Calculated properties

GeSi7 in P-43m, -0.75% biaxial strain in the (001) plane / DFT (LDA) (remark: without LO-TO splitting) / highest-frequency Γ mode without LO–TO splitting: 509 1/cm
MoSeTe, atomically thin sheet, both in-plane lattice constants changed by +1% / DFT-PBE (remark: without LO-TO splitting) / highest-frequency Γ mode without LO–TO splitting: 310 1/cm
1T-platinum diselenide / r2SCAN+rVV10 (remark: doubtful: it relaxed to a cell whose proportions differ from the given one's by over 8%; without LO-TO splitting) / highest-frequency Γ mode without LO–TO splitting: 227 1/cm
Hg4CsAs3 in P4/mmm / PET-MAD-S 1.6 (machine-learned potential) (remark: doubtful: it relaxed to a cell whose proportions differ from the given one's by over 8%; without LO-TO splitting) / highest-frequency Γ mode without LO–TO splitting: 135 1/cm
D022 titanium trialuminide, ε_[110] = -1.6%, uniaxial / DFT-PBE (remark: without LO-TO splitting) / highest-frequency Γ mode without LO–TO splitting: 365 1/cm
rocksalt hafnium monocarbide in Fm-3m / DFT-PBE (remark: without LO-TO splitting) / highest-frequency Γ mode without LO–TO splitting: 424 1/cm
MoTiN2 in P-6m2, at 4 GPa / DFT-PBEsol (remark: without LO-TO splitting) / highest-frequency Γ mode without LO–TO splitting: 636 1/cm
Al2InSb3 in P3m1, ε_[0001] = -0.5%, uniaxial / DFT-PBEsol (remark: without LO-TO splitting) / highest-frequency Γ mode without LO–TO splitting: 319 1/cm
WTe2 in R3m / r2SCAN+rVV10 (remark: without LO-TO splitting) / highest-frequency Γ mode without LO–TO splitting: 244 1/cm
tetragonal perovskite BTO, +2.4% isotropic strain within the (100) plane / rigid-ion Morse (force field) (remark: doubtful; without LO-TO splitting) / highest-frequency Γ mode without LO–TO splitting: 647 1/cm [experimental value: unstrained BaTiO3 (tetragonal perovskite, P4mm): highest zone-centre phonon 520 cm⁻¹ (powder, 300 K, Raman spectroscopy)]
Zn2SeTe in R3m, +1% biaxial strain in the (0001) plane / DFT (LDA) (remark: without LO-TO splitting) / highest-frequency Γ mode without LO–TO splitting: 229 1/cm
Al2Sc3BN6 in C2/m / DFT-PBEsol (remark: without LO-TO splitting) / highest-frequency Γ mode without LO–TO splitting: 1301 1/cm
HgMnS2 in P3m1, on the lattice of HgZnS2 / MACE-MPA-0 (machine-learned potential) (remark: without LO-TO splitting) / highest-frequency Γ mode without LO–TO splitting: 294 1/cm
Zn4HgS4Se in R3m / MACE-MPA-0 (machine-learned potential) (remark: without LO-TO splitting) / highest-frequency Γ mode without LO–TO splitting: 310 1/cm
spinel magnesium indium oxide in Fd-3m / PET-OMat-S (machine-learned potential) (remark: without LO-TO splitting) / highest-frequency Γ mode without LO–TO splitting: 561 1/cm
NiAs-type nickel bismuthide / AM05 (remark: without LO-TO splitting) / highest-frequency Γ mode without LO–TO splitting: 206 1/cm
MgB2Cl8 in P-3m1 / PBE+D3(BJ) (remark: without LO-TO splitting) / highest-frequency Γ mode without LO–TO splitting: 755 1/cm
gallium(III) nitride in Fmm2, at 1.5 GPa / rVV10 (remark: without LO-TO splitting) / highest-frequency Γ mode without LO–TO splitting: 705 1/cm [experimental value: GaN (F-43m) at ambient pressure: highest zone-centre phonon 552 cm⁻¹]
Pd3PtNiSi5 in P4mm / PET-OMat-S (machine-learned potential) (remark: without LO-TO splitting) / highest-frequency Γ mode without LO–TO splitting: 352 1/cm
CuLuNBr in P3m1, constrained to the LuCuNI lattice / DFT-PBE (remark: without LO-TO splitting) / highest-frequency Γ mode without LO–TO splitting: 558 1/cm
ordered Sc0.5In0.5N in P4/mmm, ε_[110] = +2.4%, uniaxial / DFT-PBEsol (remark: without LO-TO splitting) / highest-frequency Γ mode without LO–TO splitting: 518 1/cm
WTaC2 in P4/mmm / DFT-PBEsol (remark: without LO-TO splitting) / highest-frequency Γ mode without LO–TO splitting: 633 1/cm
B2NP in P-6m2 / GFN1-xTB (tight binding) (remark: doubtful: it relaxed to a cell whose proportions differ from the given one's by over 8%; without LO-TO splitting) / highest-frequency Γ mode without LO–TO splitting: 1352 1/cm
Sc2BN3 in C2/m / PET-OMat-S (machine-learned potential) (remark: without LO-TO splitting) / highest-frequency Γ mode without LO–TO splitting: 1208 1/cm